DFT results

In the lab, MgWO4 (P2/c) shows a density of 6.89 g/cm³. In the lab, MgWO4 (wolframite, P2/c) shows a band gap of 4.06 eV (direct, optical absorption). In the lab, MgWO4 (wolframite, monoclinic, P2/c) shows a band gap of 4.06 eV.
Q: What does r2SCANh give for MgWO4 (space group C2/m, monoclinic)?
A: The calculated direct band gap is 4.47 eV, the calculated band-gap energy (incl. SOC) is 3.96 eV, the ρ is 5.98 g/cm³ and the energy above the lowest-energy combination of other phases is 36 meV atom⁻¹.

Task: estimate the HSE result for Cu2B2SeS3 (space group C2, monoclinic).
Answer: calculated direct band gap 2.56 eV and calculated band-gap energy (incl. SOC) 2.56 eV

Task: estimate the r2SCAN0 result for Sr3Lu4O9 (space group R32).
Answer: calculated direct band gap 5.74 eV, ρ 7.55 g/cm³ and energy above the lowest-energy combination of other phases 75 meV atom⁻¹

Task: estimate the HSE result for HgIn2SnP4 (space group I-42m, tetragonal).
Answer: calculated direct band gap 0.86 eV, calculated band-gap energy (incl. SOC) 0.84 eV, ρ 5.47 g/cm³ and energy above the lowest-energy combination of other phases 5 meV atom⁻¹

Q: What does HSE give for KNaHF (space group R3m, rhombohedral)?
A: The calculated direct band gap is 5.90 eV.

Task: estimate the HSE result for CdGe2I6 (space group R-3).
Answer: calculated direct band gap 3.15 eV

Q: What does r2SCAN+rVV10 give for ScHfIrPtSb2 (space group P3m1, trigonal)?
A: The calculated direct band gap is 0.90 eV.

Experiment gives Ca3SiO5 (R3m) a density of 3.02 g/cm³ (hatrurite, X-ray density).
Q: What does PBE0 give for rhombohedral Ca3SiO5 (space group R3m)?
A: The calculated direct band gap is 5.58 eV, the ρ is 3.08 g/cm³ and the energy above the lowest-energy combination of other phases is 55 meV atom⁻¹.

In the lab, MgCl2 (R-3m) shows a band gap of 7.5 eV (estimated from Cl K X-ray emission and absorption spectra). In the lab, MgCl2 (rhombohedral, R-3m) shows a density of 2.32 g/cm³.
Q: What does HSE06+D3 give for β-MgCl2 (space group P-3m1)?
A: The calculated direct band gap is 7.03 eV, the ρ is 2.46 g/cm³ and the energy above the lowest-energy combination of other phases is -1395 meV atom⁻¹.

Task: estimate the HSE result for CdSb2I2 (space group R-3m, rhombohedral).
Answer: calculated direct band gap 1.46 eV

Q: What does HSE give for Ba2CuBi (space group Fm-3m, cubic)?
A: The calculated direct band gap is 0.91 eV.

Q: What does HSE give for KZnAl2P3 (space group Ama2, orthorhombic)?
A: The calculated direct band gap is 1.28 eV.